Calculated properties

Neutral selenium on the platinum site (site 1 of 5) in ordered PtS$_{0.8}$Se$_{0.6}$Te$_{0.6}$ (space group P3m1, No. 156) (45-atom cell) was studied in rVV10 (remark: doubtful: the average over energy may be far from the value at the Fermi level itself, and can even change the other way), where its density of states within about 0.4 eV of the Fermi level equals 0.315 states/eV per atom.
Within DFT (r2SCAN), substitutional selenium on the sulfur site in 3R β-CuCNS (space group R3m, No. 160) (1 in 8) is found to have a substitution energy of 0.56 eV.
An atomically thin sheet of TiGeTe$_4$ (space group Cmc2$_1$, No. 36) (1 layer) was studied in r2SCAN+rVV10+SOC, where its calculated smallest direct gap equals 0.536 eV.
Within HSE06+D3, Bi6Se4S2Te3 (space group Cm) is found to have an energy of mixing from Bi2Se2Te and Bi2S2Te in the R3m structure of 3.736 meV/atom.
Substitutional hafnium on the tantalum site in TaYGe (space group I4/mmm, No. 139) (1 in 10) was studied in DFT-PBEsol, where its substitution energy equals -0.22 eV.
Within hybrid DFT (HSE06), AlB4N4P (space group Cm) is found to have a calculated band gap of 1.59 eV.
A sheet of InGaSe3 (space group C2/m) (2 layers) was studied in PET-OMat-S+D3(BJ) (machine-learned potential), where its cleavage energy equals 0.37 J/m2.
Within HSEsol, the (11-20) surface of Cd2Hg2STe3 (space group R3m) (6.7 Å film) is found to have a calculated band gap of 1.65 eV.
Within DFT-PBEsol, Ga$_2$Au (space group I4/mmm, No. 139) (under -1% of biaxial strain in the (001) plane) is found to have a lattice constant a of 4.258 Å and a lattice constant c of 6.235 Å.
A neutral tellurium vacancy defect (site 1 of 3) in Cd$_7$S$_3$SeTe$_3$ (space group R3m, No. 160) (42-atom cell, from the pure elements) was studied in r2SCAN+D3(BJ) (remark: doubtful: it includes the strain energy of another functional's geometry), where its formation energy equals 2.50 eV.
Within SOGGA, Sn$_2$Ti$_2$ZrS$_{10}$ (space group C2/m, No. 12) is found to have an electron effective mass of 0.58 m_e.
HfTlS$_2$Cl (1 0 0) (space group P2$_1$/m, No. 11) (16.0 Å film) was studied in revTPSS, where its ionization potential equals 5.72 eV.
ZnLiNaO$_2$ (1 0 0) (space group C2/m, No. 12) (5.3 Å film) was studied in hybrid DFT (HSE06), where its surface energy equals 0.47 J/m2.
Within r2SCAN+SOC, Pt$_2$Ca (space group P6$_3$/mmc, No. 194) is found to have a calculated band gap of 0.00 eV.
Within AM05, Al$_2$ScLa (space group P4/mmm, No. 123) is found to have a formation energy of -0.39 eV/atom.
ZnSrO$_2$ (10-10) (space group P3$_1$21, No. 152) (16.3 Å film) was studied in HISS, where its calculated band gap equals 4.14 eV. In experiments on ZnSrO2 (Pnma), the band gap is 3.95 eV (nanostructure, optical absorption edge).
Within N12, the (100) surface of YZrBi (space group P4/nmm) (4.3 Å film) is found to have a work function of 3.05 eV.
BiCu (space group Pmma, No. 51) was studied in PET-MAD-S 1.6 (machine-learned potential) (remark: doubtful: it includes the strain energy of another functional's geometry), where its formation energy equals 0.09 eV/atom.
CrHf$_2$N$_3$ (0 0 1) (space group I4/mmm, No. 139) (19.7 Å film) was studied in DFT (r2SCAN), where its calculated band gap equals 0.00 eV.
Sn$_4$Zn$_3$AgCa$_2$ (space group P-4m2, No. 115) was studied in v2-sregTM, where its density of states within about 0.4 eV of the Fermi level equals 0.247 states/eV per atom.
hematite (Fe$_2$O$_3$) was studied in AM05 (remark: doubtful: it includes the strain energy of another functional's geometry), where its formation energy equals -1.07 eV/atom. Experimentally, it has a formation enthalpy of -823.5 kJ/mol (298 K, Kubaschewski thermochemical tables).
GaCdSbTe (11-20) (space group R3m, No. 160) (6.6 Å film) was studied in DFT (r2SCAN), where its calculated smallest direct gap equals 1.010 eV.
Within DFT (LDA), Ca2AuBi (space group Fm-3m) (remark: doubtful: it includes the strain energy of another functional's geometry) is found to have a formation energy of -0.85 eV/atom.
ZrCu$_2$Rb$_2$S$_4$ (0 1 0) (space group C2/m, No. 12) (3.8 Å film) was studied in MVS, where its electron affinity equals 1.69 eV.
RhSm (1 1 0) (space group Pm-3m, No. 221) (4.8 Å film) was studied in PBEsol+SOC, where its surface energy equals 0.95 J/m2.
Within DFT-PBEsol, NiRb$_2$Br$_4$Cl$_2$ (1 0 1) (space group I4/mmm, No. 139) (11.6 Å film) is found to have an electron affinity of 5.68 eV.
Within DFT (r2SCAN), substitutional phosphorus on the nitrogen site in ZnTi$_2$N MAX phase (1 in 8) is found to have a density of states within about 0.4 eV of the Fermi level of 0.523 states/eV per atom.
Within DFT (LDA), a neutral zirconium vacancy defect (site 3 of 3) in Zr$_5$C$_4$N (space group Immm, No. 71) (30-atom cell, from the pure elements) (remark: doubtful: it includes the strain energy of another functional's geometry) is found to have a formation energy of 8.41 eV.
Within DFT (r2SCAN), ordered Sr$_{0.5}$Ca$_{0.5}$ZrO$_3$ (space group Pmn2$_1$, No. 31) is found to have a mean distance from Ca to its 8 nearest neighbours of 2.593 Å.
FeCo2InN (space group P4/mmm) was studied in DFT-PBEsol, where its lattice constant a equals 3.796 Å and its lattice constant c equals 3.808 Å.
Within v2-sregTM, In$_3$PtBa (1 0 0) (space group I4mm, No. 107) (4.8 Å film) is found to have a density of states within about 0.2 eV of the Fermi level of 0.759 states/eV per atom.
Substitutional silicon on the indium site in InAgYCa (space group F-43m, No. 216) (1 in 8) was studied in r2SCAN+rVV10, where its substitution energy equals -0.24 eV.